DFT results

crystal & space group & case & experiment & theory & remark & result \\
\hline
SnZrS3Te & P3m1 & - & - & PBE+D3(BJ) & - & average volume per atom 24.1 Å³ per atom \\
ordered Sn0.5Si0.5O2 & F-43m & - & - & GGA-PBE & doubtful: it includes the strain energy of another functional's geometry & formation energy per atom -1.92 eV/atom \\
ZrPt3Si3Ge & Pm & - & - & GGA-PBE & - & average volume per atom 16.4 Å³ per atom \\
ordered Mg0.5Zn0.5F2 & P-421m & - & - & r²SCAN & - & computed Eg 5.38 eV \\
SnSSe & - & two-dimensional crystal, under an in-plane biaxial strain of +1.2% & - & r²SCAN & doubtful & ionization potential 6.54 eV \\
rhombohedral BiBa2SbO6 & - & - & - & LDA & doubtful: it includes the strain energy of another functional's geometry & formation energy per atom -2.34 eV/atom \\
hexagonal Ge2Sb2Te5 & P-3m1 & - & optical gap 0.5 eV (hexagonal) & LDA & - & computed minimum direct band gap 0.288 eV \\
PtSn3Se8 & P-3m1 & biaxially strained by +1.6% in the (0001) plane & - & LDA & - & computed Eg 0.00 eV \\
VZr2HfS8 & Amm2 & - & - & GGA-PBEsol & - & density 4.105 g/cc; avg. NN distance rNN 2.402 Å; a-axis lattice constant 3.556 Å; unit cell dimension b 9.870 Å; c-axis lattice parameter 15.41 Å; average S-site bond length (2 nearest neighbors) 2.443 Å \\
ordered Si0.5Ge0.5 & P21/m & - & - & r²SCAN & - & average electron effective mass 0.26 mₑ \\
Cr7W & P2/m & - & - & GGA-PBE & doubtful: it includes the strain energy of another functional's geometry & formation energy per atom 0.09 eV/atom \\
ordered In0.5Ga0.5P0.5As0.5 & P3m1 & +2.25% axial strain along [0001] at fixed cross-section & - & GGA-PBEsol & without LO-TO splitting & ω_max(Γ) 321 1/cm \\
ZrNbC2 & P-6m2 & - & - & GGA-PBE & - & N(E) within ~0.2 eV of EF 0.704 states/eV per atom; Fermi velocity averaged over the Fermi surface 2.941 10⁵ m/s \\
rutile SnO2 & P42/mnm & -3% [001] uniaxial strain & unstrained SnO2 (cassiterite, P42/mnm): density 6.99 g/cm³ (gem-quality mineral); unstrained SnO2 (tetragonal, P42/mnm): a = 4.737, c = 3.186 Å & GGA-PBEsol & - & a-axis lattice constant 4.823 Å; c-axis lattice parameter 3.116 Å; density 6.907 g/cc; avg. NN distance rNN 2.048 Å; minimum first-shell coordination distance d_min of Sn 2.048 Å; distance from Sn to its farthest first-shell neighbor 2.081 Å \\
CdI2 & - & two-dimensional crystal, under an in-plane biaxial strain of +4% & - & HSEsol & - & computed Eg 3.57 eV \\
Sn4ZrS10 & P-3m1 & biaxially strained by -0.8% in the (0001) plane & - & PET-OMat-S+D3(BJ) (machine-learned potential) & - & average volume per atom 22.2 Å³ per atom \\
ordered NbS0.75Se1.25 & P3m1 & biaxially strained by -1.5% in the (0001) plane & - & GGA-PBE & - & computed Eg 0.00 eV \\
AgW2 & Fmmm & -1.5% [100] uniaxial strain & - & PET-OMAD-S (machine-learned potential) & - & average volume per atom 15.9 Å³ per atom \\
AlNi3 & Fm-3m & P = 12 GPa & - & MACE-MPA-0 (machine-learned potential) & - & average volume per atom 10.7 Å³ per atom \\
Mg2SrN2 & P4mm & - & - & TPSS & doubtful & hole effective mass (harmonic mean over directions) 1.191 mₑ \\
KLiSO4 & P63 & - & volume 14.12 Å³/atom (diffraction) & GGA-PBE & - & average volume per atom 14.7 Å³ per atom \\
AuVTe2 & P-3m1 & - & - & GGA-PBE & not the ground state & N(E) within ~0.4 eV of EF 0.764 states/eV per atom; largest local magnetic moment (spin contribution) 2.095 μB \\
ordered PbS0.5Se0.5 & R-3m & biaxially strained by +1% in the (0001) plane & unstrained PbS0.5Se0.5 (alloy, Fm-3m): band gap 0.33 eV (300 K) & PW91 & - & computed minimum direct band gap 0.464 eV \\
Ni3V13 & P4/mmm & - & - & SCAN & doubtful: it includes the strain energy of another functional's geometry & formation energy per atom -0.08 eV/atom \\
PbPt6Sb & P4/mmm & -0.75% [110] uniaxial strain & - & RPBE & - & strain energy per atom 0.271 meV/atom; uniaxial stress (+ tensile, − compressive) -0.611 GPa \\
Hg3Ta & Pm-3m & - & - & SevenNet-0 (machine-learned potential) & - & elastic tensor component C11 124.2 GPa; elastic tensor component C12 109.2 GPa; elastic tensor component C44 -15.92 GPa \\
TaGeSi & P2 & P = 8 GPa & - & r²SCAN & - & N(E) within ~0.4 eV of EF 0.307 states/eV per atom \\
SiGeAs2O & P21 & - & - & GGA-PBEsol & - & computed minimum direct band gap 0.872 eV \\
MoW2O9 & Cmmm & biaxially strained by +1.2% in the (001) plane & - & GGA-PBE & - & strain energy per atom 5.878 meV/atom; mean in-plane normal stress in the tension-positive convention 5.044 GPa \\
CaF2-type CoSi2 & - & -3% [111] uniaxial strain & - & PET-MAD-S 1.6 (machine-learned potential) & - & softest optical mode frequency at q = 0 (negative if unstable) 306.3 1/cm \\
ordered GaAs0.5Sb0.5 & P-4m2 & constrained to the In2AsSb lattice & - & GGA-PBEsol & - & Voigt–Reuss–Hill shear modulus 25.30 GPa; Young's modulus (Voigt–Reuss–Hill average) 54.02 GPa; elastic tensor component C11 56.73 GPa; elastic tensor component C12 -1.22 GPa; elastic tensor component C13 6.83 GPa; elastic tensor component C33 49.01 GPa \\
Ti2WNbO8 & Pm & biaxially strained by -0.5% in the (001) plane & - & r²SCAN & - & computed Eg 0.00 eV \\